Zr2N2ClBr (space group R3m), sheet, 3 layers
functional: PBE+D3(BJ)
remark: doubtful
ionization energy: 6.58 eV

Cu<sub>2</sub>S<sub>3</sub>Sn (space group Cc, monoclinic), (010) face, film 5.8 angstroms in thickness
functional: PBE+D3(BJ)
ionization energy: 4.92 eV
experiment: Cu2S3Sn (Cc): ionisation energy = 5.18 eV (powder, photoemission yield spectroscopy)

MoSeTe (space group P3m1, trigonal), atomically thin sheet, 4 ML
functional: rev-vdW-DF2
remark: doubtful
ionization energy: 5.69 eV

BaHfLa<sub>2</sub>O<sub>6</sub>, (001)-cut slab, film thickness ~9 Å, plane indexed on the ordered lattice, Sc replacing the outermost La atoms
functional: GGA-PBEsol
ionization energy: 5.87 eV

MgZnO2 (space group P3m1), (11-20) surface, 6.5 Å film
functional: GGA-PBEsol
ionization energy: 5.81 eV

Mo2SSe3 (space group C2/m), sheet, 2 layers
functional: r2SCAN+rVV10
ionization energy: 5.07 eV

GeSi<sub>2</sub> (space group C2/c, monoclinic), (001) face, slab thickness 9.7 Å, H-passivated
functional: BLYP
ionization energy: 4.41 eV

CLaLuO (space group R3m, rhombohedral), (11-20) face, film 7.1 angstroms in thickness
functional: revPBE+D3(BJ)
ionization energy: 2.38 eV